Volume: calculated and measured

CePdSn (Pnma)
- calculated, r2SCAN: 23.76 Å³/atom
- lab: 23.61 Å³/atom (diffraction)

layered perovskite K2SrTa2O7
- calculated, LDA: 13.68 Å³/atom
- calculated, HSE06: 14.4 Å³/atom
- calculated, PBE: 14.79 Å³/atom
- calculated, r2SCAN: 14.36 Å³/atom
- calculated, PBEsol: 14.25 Å³/atom
- lab: 14.42 Å³/atom (diffraction)

C12H24MnN6O2S4 (P21/c)
- calculated, r2SCAN+D3(BJ): 10.34 Å³/atom
- calculated, r2SCAN+rVV10: 10.29 Å³/atom
- calculated, MACE-MPA-0+D3(BJ) (machine-learned potential): 11.7 Å³/atom
- calculated, rVV10: 10.4 Å³/atom
- lab: 10.80 Å³/atom (200 K, diffraction)

C6H4AgN3O3 (P-1)
- calculated, r2SCAN+rVV10: 9.6 Å³/atom
- lab: 10.12 Å³/atom (153 K, diffraction)